First-principles data

Task: estimate the r²SCAN result for LiTaN2 [I4_1/amd] (spin-restricted).
Answer: mass density 8.92 g/cm^3 and E_coh per atom 6.05 eV/atom

Q: What does PBE give for CsLi4Cl5 [Cmcm]?
A: The V/N is 23.8 Å³ per atom.

Q: What does r2SCANh give for Na4SiSe4 [P-43n]?
A: The magnetization M is 0.00 Bohr magnetons per atom.

Task: estimate the r2SCAN+rVV10 result for TlAl2AsO6 [P-3].
Answer: magnetization M 0.00 Bohr magnetons per atom

Q: What does r²SCAN give for SrBCBr [Cmce]?
A: The rigidity modulus is 32 GPa and the Young's modulus of elasticity is 78 GPa.

Task: estimate the r2SCAN+U with independent particles and HSE06's gap result for Li3FeNbO5 [Cm] (gap: HSE06, wavelength: 589, thickness: 500).
Answer: electronic contribution to the relative permittivity at the independent-particle level 4.44

Q: What does r²SCAN give for NaHgAs [P6_3mc]?
A: The mass density is 7.34 g/cm^3, the energy above the convex hull of competing phases is 2 meV per atom, the E_coh per atom is 1.81 eV/atom and the total density of states (TDOS) at EF is 0.03 per eV per atom.

Q: What does r2SCAN+rVV10 give for PdSeS [P2_12_12_1]?
A: The mass density is 5.86 g/cm^3, the energy above the convex hull of competing phases is 14 meV per atom and the E_coh per atom is 3.73 eV/atom.

Q: What does r²SCAN give for TcI2Cl2 [P2/c]?
A: The maximum on-site magnetic moment is 1.91 μ_B, the net magnetization is 0.00 T and the min(E_non-FM) − EFM is -7 meV per magnetic atom.

Task: estimate the HSE06 result for CoGaS3 [Cmc2_1].
Answer: calculated min. direct gap 1.77 eV

Q: What does r2SCAN+rVV10 give for Ca2C [Fm-3m]?
A: The magnetization M is 0.00 Bohr magnetons per atom.

Q: What does r2SCAN+U give for FeOBr [Pca2_1]?
A: The formation energy from the elements is -1.18 eV/atom.

Q: What does r²SCAN give for Cs2Cr7S8 [C2/m]?
A: The maximum on-site magnetic moment is 3.44 μ_B, the net magnetization is 0.32 T and the min(E_non-FM) − EFM is -179 meV per magnetic atom.

Task: estimate the r²SCAN result for Cs2TlLuF6 [Fm-3m].
Answer: magnetization M 0.00 Bohr magnetons per atom

Task: estimate the r2SCAN with spin-orbit coupling result for HfI2Cl [Amm2].
Answer: r2SCAN Rashba coefficient αR at the CBM 0.32 eV Å, proportion of conduction band edge spin polarization along one axis, r2SCAN meta-GGA 93 %, overall weight of one spin axis in the CB-edge spin texture with the r2SCAN meta-GGA 93 % and valence-band-edge valley splitting calculated with r²SCAN 0.000 meV

Task: estimate the r²SCAN result for Ni2Al2Si [P2/m].
Answer: mass density 5.12 g/cm^3, energy above the convex hull of competing phases 15 meV per atom, E_coh per atom 4.82 eV/atom and total density of states (TDOS) at EF 0.21 per eV per atom

Q: What does r²SCAN give for LiGaAs2O7 [C2]?
A: The magnetization M is 0.00 Bohr magnetons per atom.

Q: What does r²SCAN give for LiLa2IrO6 [P2_1/c]?
A: The transport spin polarization for the optimal current direction is 0.0 %, the maximal altermagnetic spin-splitting energy is 0.00 eV, the avg. altermagnetic splitting ΔE_avg is 0.000 eV and the stabilization energy of the best altermagnetic state over the best non-altermagnetic state is -20.9 meV per magnetic atom.

Q: What does r2SCANh give for Na6Ni3Sn7O20 [P-1]?
A: The calculated min. direct gap is 3.39 eV and the mass density is 5.30 g/cm^3.

Task: estimate the r2SCAN+rVV10 result for AgAuHgP2 [Cmcm].
Answer: rigidity modulus 21 GPa and Young's modulus of elasticity 57 GPa

Task: estimate the HSEsol result for Cu2MgS2 [P42/nmc].
Answer: calculated band gap Eg 1.61 eV

Q: What does r²SCAN give for Si2O(SO4)3 [R-3c]?
A: The calculated band gap Eg is 6.51 eV.

Task: estimate the r²SCAN result for HfNi3H4 [I-42m].
Answer: V/N 7.6 Å³ per atom

Task: estimate the r2SCAN linear response, Monte Carlo result for Fe7Ni [Im-3m] (transition: Curie).
Answer: TC (linear response) 1748 K

Q: What does r2SCAN+rVV10 give for Cs2AgF6 [I4/mmm] (remark: the magnetic order is undecided)?
A: The magnetization M is 0.00 Bohr magnetons per atom.

Task: estimate the r2SCAN+D4 result for (S4)(BBr4)2 [C2/m].
Answer: magnetization M 0.00 Bohr magnetons per atom

Task: estimate the PBE result for cryolite-type Na3InF6.
Answer: mass density 3.47 g/cm^3, energy above the convex hull of competing phases -43 meV per atom and E_coh per atom 3.93 eV/atom

Q: What does r2SCAN+rVV10 give for NaMg4As3 [R-3m]?
A: The V/N is 22.9 Å³ per atom.

Q: What does r²SCAN give for SrSn [Cmcm]?
A: The formation energy from the elements is -0.80 eV/atom.

Q: What does r²SCAN give for LiB [P63/mmc]?
A: The formation energy from the elements is -0.22 eV/atom.

Q: What does r²SCAN give for HfZrNi [Pnma]?
A: The magnetization M is 0.00 Bohr magnetons per atom.

Q: What does optB86b-vdW give for SbSeI [Pnma]?
A: The V/N is 33.8 Å³ per atom.
Experimentally, SbSeI (Pnma) has a volume of 31.15 Å³/atom (diffraction).